Task: estimate the PBEsol result for CdHg5S4Te2 in P3m1.
Answer: volume 28.1 Å³ per atom

Q: What does r2SCAN+rVV10 give for In4S5Te in C2/m?
A: The volume is 24.2 Å³ per atom.

Task: estimate the LDA result for TiNbAl2 in P4/mmm.
Answer: volume 15.6 Å³ per atom

Q: What does r2SCAN+D3(BJ) give for CaYC4 in Cmmm?
A: The volume is 14.4 Å³ per atom.

Q: What does PBEsol give for ScTe in P63/mmc (+1.6% biaxial strain in the (0001) plane)?
A: The volume is 24.7 Å³ per atom.
In the lab, unstrained ScTe (P63/mmc) shows a volume of 24.71 Å³/atom (293 K, diffraction).

Q: What does LAK give for WVSiGe3 in Amm2?
A: The volume is 14.6 Å³ per atom.

Task: estimate the HSE06 result for Ca2BiSb2 in Immm (-1.2% biaxial strain parallel to (100)).
Answer: volume 30.0 Å³ per atom

Q: What does PBEsol give for Ta8Cu in I4/mmm?
A: The volume is 17.1 Å³ per atom.

Q: What does MS2 give for Cs2TlInTe2 in Pm (1 + 1 superlattice)?
A: The volume is 44.7 Å³ per atom.

Task: estimate the SG4 result for CaMg2Se3 in Immm.
Answer: volume 21.9 Å³ per atom

Q: What does r2SCAN+rVV10 give for TiMoPtAl5 in Pmm2?
A: The volume is 15.0 Å³ per atom.

Q: What does PET-MAD-S 1.6 (machine-learned potential) give for V2Ru3Zn in P4/mmm?
A: The volume is 13.5 Å³ per atom.

Q: What does AM05 give for Ca2Zn3S4Se in I-4m2?
A: The volume is 23.9 Å³ per atom.

Q: What does HSE06 give for SrPd2Sb in R-3m?
A: The volume is 24.0 Å³ per atom.

Q: What does PBEsol give for PbSnSSe in R3m (+1.6% biaxial strain parallel to (0001))?
A: The volume is 26.4 Å³ per atom.

Q: What does r2SCAN give for W6MoSn in Pm-3?
A: The volume is 16.5 Å³ per atom.

Task: estimate the SevenNet-l3i5+D3(BJ) (machine-learned potential) result for Rb3Ag2I5 in Immm.
Answer: volume 38.2 Å³ per atom

Task: estimate the PBEsol result for Mo2TiSi3 in Amm2.
Answer: volume 14.0 Å³ per atom

Q: What does LDA give for In2AlPSb2 in Cm?
A: The volume is 28.7 Å³ per atom.

Q: What does HSE06 give for ordered Sn0.25Ge0.375Si0.375 in Pm?
A: The volume is 24.4 Å³ per atom.

Task: estimate the SOGGA result for NbPtAl2 in Cmmm.
Answer: volume 15.2 Å³ per atom

Task: estimate the PBEsol result for Ta3HfC4 in Pmmm.
Answer: volume 11.2 Å³ per atom

Task: estimate the r2SCAN result for L12-ordered Fe3Pt (-2.4% biaxial strain parallel to (110)).
Answer: volume 13.0 Å³ per atom
When unstrained Fe3Pt (Pm-3m) is measured, the volume is 12.97 Å³/atom (diffraction).

Task: estimate the PBEsol result for RbNaTl2BrCl3 in Pm.
Answer: volume 31.8 Å³ per atom